Calculated properties

| Formula | Space group | Case | Theory | Remark | Result | observed |
|---|---|---|---|---|---|---|
| Nb₄VC₅ | - | (110)-oriented slab, ~9 Å thick ({321} of the parent cubic lattice) | r2SCAN meta-GGA | - | work function Φ 3.52 eV | - |
| trigonal ordered HfSe₁.₄Te₀.₆ | P3m1 | neutral tellurium vacancy (site 3 of 3), 45 atoms/cell | HISS | - | D(E) averaged from about 0.4 eV below to about 0.4 eV above E_F 0.236 states/eV per atom | - |
| BiCoO3 | Pnma | (001) surface, 10.6 Å film | CHGNet 0.3.0 (machine-learned potential) | - | γ_surf 0.41 J/m^2 | - |
| orthorhombic MnGa₂SbO₈ | Cmmm | gallium-site indium, on 1 of 4 sublattice sites | DFT (PBEsol) | - | D(E) averaged from about 0.4 eV below to about 0.4 eV above E_F 0.281 states/eV per atom; spin polarization around the Fermi energy 69.65 %; net spin magnetic moment per cell 4.036 μ_B; max. atomic spin moment m_s 2.002 μ_B | - |
| (112̄0) rhombohedral ordered AlAs₀.₄Sb₀.₆ surface | R3m | film thickness 6.3 Å | DFT-LDA | doubtful: it includes the strain energy of another functional's geometry | γ_surf 0.77 J/m^2 | - |
| rhombohedral MgV₂O₄ | R3m | magnesium-site gold (4-fold site), on 1 of 4 sublattice sites | mBEEF | - | D(E) averaged from about 0.4 eV below to about 0.4 eV above E_F 0.357 states/eV per atom; spin polarization around the Fermi energy 100 %; net spin magnetic moment per cell 15 μ_B; max. atomic spin moment m_s 2.028 μ_B | - |
| hexagonal PtAg₃ | P6̄m2 | silver-site magnesium (next to 12 Ag), doped with 16.7% magnesium | DFT-LDA | - | D(E) averaged from about 0.4 eV below to about 0.4 eV above E_F 0.374 states/eV per atom | - |
| (010) orthorhombic Hf₂ZrIn₃ surface | Cmmm | film thickness 13.1 Å | r2SCAN meta-GGA | - | D(E) averaged from about 0.2 eV below to about 0.2 eV above E_F 0.638 states/eV per atom | - |
| (111) cubic Mg₂Sc₆N surface | Fm3̄m | film thickness 5.2 Å | HISS | - | D(E) averaged from about 0.2 eV below to about 0.2 eV above E_F 0.818 states/eV per atom | - |
| trigonal Mg₃Y₃RhCuZn | P3 | - | r2SCAN meta-GGA | - | a 7.578 Å; c lattice constant 3.908 Å | - |
| trigonal ZrPtS₃Te | P3m1 | neutral zirconium vacancy, 24 atoms/cell | HSE06 hybrid DFT | - | theoretical maximum gap around the Fermi energy 0.663 eV; theoretical HOMO-LUMO gap 0.000 eV | - |
| tetragonal Sr₂ScPd₇P₃ | I4̄m2 | strontium-site barium, on 1 of 4 sublattice sites | DFT (PBEsol) | - | substitution energy 0.48 eV | - |
| Mg3Y2Au4 | P-3m1 | (0001) surface, 9.5 Å film | HSE06 hybrid DFT | - | D(E) averaged from about 0.2 eV below to about 0.2 eV above E_F 0.467 states/eV per atom | - |
| tetragonal MnFeNi₆ | P4/mmm | nickel-site cobalt (site 5 of 5), doped with 8.33% cobalt | DFT-LDA | - | D(E) averaged from about 0.4 eV below to about 0.4 eV above E_F 1.005 states/eV per atom; spin polarization around the Fermi energy -9.84 %; net spin magnetic moment per cell 19.47 μ_B; max. atomic spin moment m_s 2.929 μ_B | - |
| orthorhombic magnesium tetraboride | Pnma | boron-site nitrogen (4-fold site), on 1 of 32 sublattice sites | RS-DDH | - | theoretical maximum gap around the Fermi energy 0.829 eV; theoretical HOMO-LUMO gap 0.829 eV | - |
| tetragonal InSb₂O₄Br | P4/mmm | neutral indium vacancy, 32-atom supercell, referenced to the pure elements | r2SCAN+D3(BJ) | - | E_form 6.46 eV | - |
| Li₂TlAsI₆ | - | (112̄0)-oriented slab, slab thickness of about 11 Å, surface indexed in the ordered cell | HSE12 | - | conduction band minimum below the vacuum level 4.09 eV | - |
| hexagonal ordered Hf₂Se₀.₅S₀.₅ | P6̄m2 | neutral sulfur vacancy, 24 atoms/cell | r2SCAN meta-GGA | - | average displacement of first-nearest-neighbor atoms away from the defect site -0.072 Å; maximum change in position of a host atom 0.074 Å | - |
| (001) monoclinic Pt₅PdCu₆ surface | P2/m | film thickness 13.0 Å | HSE12s | doubtful: it includes the strain energy of another functional's geometry | γ_surf 1.39 J/m^2 | - |
| (112̄0) rhombohedral RbSbTe₂ surface | R3m | film thickness 8.9 Å | HISS | - | conduction band minimum below the vacuum level 2.65 eV | - |
| diamond cubic elemental silicon | - | substitutional rhenium, on 1 of 32 sublattice sites | r2SCAN meta-GGA | - | theoretical maximum gap around the Fermi energy 0.577 eV; theoretical HOMO-LUMO gap 0.000 eV | undoped Si (diamond cubic, Fd-3m): band gap = 1.12 eV (300 K, absorptance spectroscopy with Tauc analysis) |
| tetragonal ordered Fe₂Ga₀.₅Al₂.₅ | P4/mmm | - | GAM | - | D(E) averaged from about 0.4 eV below to about 0.4 eV above E_F 0.843 states/eV per atom; spin polarization around the Fermi energy -34.95 %; max. atomic spin moment m_s 1.799 μ_B | - |
| antiperovskite Ba₃SnO | Pm3̄m | tin-site phosphorus, on 1 of 7 sublattice sites | r2SCAN meta-GGA | - | substitution energy 0.15 eV | - |
| orthorhombic MnNiS₄ | Imma | - | r2SCAN meta-GGA | not the ground state | D(E) averaged from about 0.4 eV below to about 0.4 eV above E_F 0.257 states/eV per atom; spin polarization around the Fermi energy -6.46 %; max. atomic spin moment m_s 3.040 μ_B | - |